Simulation summary

[DFT-LDA] Ge3Sn (P-6m2): calculated band gap E_g = 0.00 eV
[optB86b-vdW] GeSi2C3 (C2/m): calculated band gap E_g = 0.00 eV
[r²SCAN] 2H-gallium(III) antimonide: calculated band gap E_g = 0.38 eV; vs measured: GaSb (P63mc): band gap = 0.84 eV (nanostructure, monochromated valence EELS onset)
[RPBE] GeSi3C4 (Pmm2): calculated band gap E_g = 1.49 eV
[GGA-PBE] hafnium zirconate (P-4m2), ε_[001] = +0.8%, uniaxial: calculated band gap E_g = 4.28 eV
[GW (G₀W₀@PBE)] cubic SrTiO3 (Pm-3m): calculated band gap E_g = 3.31 eV; vs measured: band gap = 3.2 eV (cubic perovskite)
[r²SCAN] TiVO4 (Pmn21), +1.5% biaxial strain in the (001) plane: calculated band gap E_g = 0.00 eV
[HSE06@PBE] NaAgNb2O6 (R3): calculated band gap E_g = 3.96 eV
[SCAN] Ga4Te2SeS, 2D slab: calculated band gap E_g = 1.87 eV
[PBEsol0] In3AlSb2As2 (C2): calculated band gap E_g = 1.14 eV
[r²SCAN] ZrTiTa2Si2 (Amm2): calculated band gap E_g = 0.00 eV
[HSE06@PBE] otavite (cadmium(II) carbonate), (10-10) biaxial strain, ε = -2.4%: calculated band gap E_g = 4.45 eV